Calculated properties

Within DFT-r2SCAN, CrIrCa₂O₆ (P-1, No. 2) is found to have a maximum local spin moment of 2.730 Bohr magnetons.
SbTaCl8 (Cmmm) (at 1 GPa) was studied in optB88-vdW, where its V/N equals 26.0 A^3/atom.
Within optB86b-vdW, WSiC₂ (P3m1, No. 156) is found to have a V/N of 11.6 A^3/atom.
Within DFT-PBE, VTa₂MoO₈ (Cm, No. 8) (+0.5% (001) biaxial strain) is found to have a DOS within ~0.4 eV of E_F of 0.306 states/eV per atom, a spin polarisation in the vicinity of the Fermi level of -5.44 %, a maximum local spin moment of 1.522 Bohr magnetons, a strain energy of 0.584 meV atom⁻¹ and an average in-plane stress (tensile positive) of 1.102 GPa.
Within DFT-PBE, Zn₄SeTe₃ (R3m, No. 160) (ε_[0001] = -0.75%, uniaxial) is found to have a cell length a of 4.306 angstrom, a cell length c of 41.72 angstrom, a calculated density of 5.379 g/cm³, a mean NN distance of 2.598 angstrom, a distance from zinc to the closest atom in its first coordination shell of 2.479 angstrom and a longest Zn–X distance (X = first-shell neighbor) of 2.666 angstrom.
Within DFT-PBEsol, Mo₂ScKO₈ (P-3m1, No. 164) (under 1.5 GPa pressure) is found to have a calculated energy gap of 3.64 eV.
Within DFT-PBEsol, CuAgSe (Cmcm, No. 63) (shear strain of +5.4% between the [001] and [100] directions) is found to have a lowest zone-centre optic mode frequency (negative when imaginary) of 20.18 1/cm.
GeSi₅N₈ (Pm, No. 6) (-1.5% (001) biaxial strain) was studied in PET-MAD-S 1.6 (machine-learned potential), where its strain energy equals 6.732 meV atom⁻¹ and its average in-plane stress (tensile positive) equals -6.870 GPa.
O3-CoNaO₂ (R-3m, No. 166) was studied in DFT (LDA), where its calculated energy gap equals 0.81 eV.
TiZr₂GeO₈ (Cm, No. 8) (-3.6% (010) biaxial strain) was studied in DFT-r2SCAN, where its cell length a equals 11.32 angstrom, its unit cell dimension b equals 3.994 angstrom, its cell length c equals 7.129 angstrom, its calculated density equals 4.750 g/cm³, its mean NN distance equals 1.857 angstrom and its distance from zirconium to the closest atom in its first coordination shell equals 1.919 angstrom.
Within DFT-PBE, rock-salt YSe is found to have a V/N of 24.0 A^3/atom. Measurements on it find a volume of 23.76 Å³/atom (diffraction).
Y3Co6Ga2 (Im-3m) was studied in DFT-PBE, where its net spin moment equals 0.43 μ_B/atom.